With r2SCAN's bands fitted to HSE06's (with spin-orbit coupling), we obtain for YNbNi2Sn2 [R3m] a band gap used in the calculation (HSE06 with spin-orbit coupling) of 0.58 eV. With r2SCAN, we obtain for the (02-21) surface of chlormanganokalite (MnK4Cl6) a surface energy σ of 0.2 J/m2. With r2SCAN's bands fitted to HSE06's (with spin-orbit coupling), we obtain for the silver zinc gallium telluride AgZnGaTe3 [Cm] a band gap used in the calculation (HSE06 with spin-orbit coupling) of 0.83 eV. Calculations on the (302) surface of Cd11In intermetallic [Amm2] with r2SCAN yield a surface energy σ of 0.5 J/m2. With PBEsol, with HSE06's band energies, we obtain for B3 AlAs an ambipolar mobility μa of 296 cm²/Vs. With r2SCAN+rVV10, we obtain for the bismuth indium tantalum oxide BiInTa2O8 [P2/c] an incompressibility of 168 GPa. With r2SCAN, we obtain for the calcium zinc oxide Ca2ZnO3 [Cmc21] a κph,a (300 K, r2SCAN BTE) of 7.70 W/(m·K), a phonon thermal conductivity along b at 300 K from r²SCAN Boltzmann transport calculations of 8.77 W/(m·K), a lattice thermal conductivity along [001] at 300 K obtained by solving the BTE with r2SCAN force constants of 17.52 W/(m·K), a MFP below which phonons contribute 50% of κ_lat at 300 K (r²SCAN, BTE) of 35.6 nm, a lattice contribution to the thermal conductivity at 300 K (directional average, single isotope per element, r2SCAN + BTE) of 11.52 W/(m·K) and a proportion of heat-carrying phonon scattering due to four-phonon interactions in an r2SCAN BTE calculation at 300 K of 6.1 %. With r2SCAN+rVV10, Reuss's bound at 300 K, we obtain for rhombohedral GeSe [R3m] a vdW-corrected r2SCAN Reuss bound on the bulk modulus at T = 300 K of 30.7 GPa. Experimentally, GeSe (Pnma) has a bulk modulus of 37.9 GPa.